DFT-HSE06 predicts that F3TlYb [Pm-3m] has a formation enthalpy of -2.99 eV per atom.
Experimentally, KMnO4 (Pnma) has a formation enthalpy of -837 kJ/mol (298 K). r2SCAN+U gives KMnO4 [I4_1/a] a formation enthalpy of -1.36 eV per atom.
r2SCAN+U predicts that F4MnZn [P2_1/c] has a formation enthalpy of -2.78 eV per atom.
DFT-r2SCAN predicts that BiLiS2 [R-3m] has a formation enthalpy of -0.85 eV per atom.
DFT-r2SCAN predicts that F6FePd [R-3] has a formation enthalpy of -2.02 eV per atom.
r2SCAN+U gives CrGe2O6 [Amm2] a formation enthalpy of -1.95 eV per atom.
r2SCAN+rVV10 gives GeIrNaO5 [C2/c] a formation enthalpy of -1.44 eV per atom.
DFT-HSE06 gives Fe2LiO3 [P-1] a formation enthalpy of -1.77 eV per atom.
r2SCAN+U predicts that Ca3CdCr8O16 [Pmm2] has a formation enthalpy of -2.53 eV per atom.
DFT-r2SCAN gives As2KPt2 [I4/mmm] (non-spin-polarized) a formation enthalpy of -0.44 eV per atom.
r2SCAN+rVV10 predicts that F2Na [P-1] has a formation enthalpy of -2.01 eV per atom.
DFT-r2SCAN predicts that Gd2ZnSb4 [I-4m2] has a formation enthalpy of -0.76 eV per atom.
r2SCAN+D4 predicts that BiCmCl6 [P-3] has a formation enthalpy of -1.89 eV per atom.
DFT-r2SCAN predicts that Be2C2W [P6_3/mmc] has a formation enthalpy of -0.23 eV per atom.
r2SCAN+rVV10 predicts that Ti3TaNb3Mo [R3m] has a formation enthalpy of 0.04 eV per atom.
DFT-r2SCAN gives Ba5HgPbPd [Fmmm] a formation enthalpy of -0.56 eV per atom.
r2SCAN+rVV10 gives BrSV [Pmmn] a formation enthalpy of -1.15 eV per atom.
r2SCAN+U predicts that NiReF6 [Pn-3] has a formation enthalpy of -2.32 eV per atom.
DFT-r2SCAN predicts that ordered CuAs0.5P1.5 [P-1] has a formation enthalpy of -0.10 eV per atom.
When CLi2O3 (C2/c) is measured, the formation enthalpy is -1200 kJ/mol (thermochemical compilation). DFT-HSE06 gives high-pressure hexagonal CLi2O3 a formation enthalpy of -1.90 eV per atom.
DFT-r2SCAN predicts that BEuNaO3 [C2/c] has a formation enthalpy of -2.71 eV per atom.
DFT-r2SCAN predicts that AlF5Mn [Cmcm] has a formation enthalpy of -3.44 eV per atom.
Experiment gives MgSeO3 (phase not stated) a formation enthalpy of -899.75 kJ/mol (298 K). r2SCAN+rVV10 gives MgSeO3 [R-3] a formation enthalpy of -1.80 eV per atom.
r2SCAN+D3 predicts that C3Lu2N6 [P6/mmm] has a formation enthalpy of -0.90 eV per atom.
DFT-r2SCAN gives Mn6Ru2Zn [I4/mmm] a formation enthalpy of -0.14 eV per atom.
DFT-r2SCAN gives FeH6Li2 [Imm2] a formation enthalpy of -0.19 eV per atom.
As measured, CoSb2 (P21/c) has a formation enthalpy of -54 kJ/mol (298 K). DFT-PBE gives CoSb2 [Pa-3] a formation enthalpy of -0.01 eV per atom.
DFT-r2SCAN gives K2LiSb2Y [P-4m2] a formation enthalpy of -0.91 eV per atom.
r2SCAN+U predicts that BaF4Ni [C2/c] has a formation enthalpy of -3.19 eV per atom.
DFT-HSE06 predicts that Cu2O3Sr [Cmmm] has a formation enthalpy of -1.43 eV per atom.
r2SCAN+rVV10 predicts that OTeZr [R-3m] has a formation enthalpy of -2.30 eV per atom.
r2SCAN+U gives Ca2FeO6Sb [P2_1/c] a formation enthalpy of -2.47 eV per atom.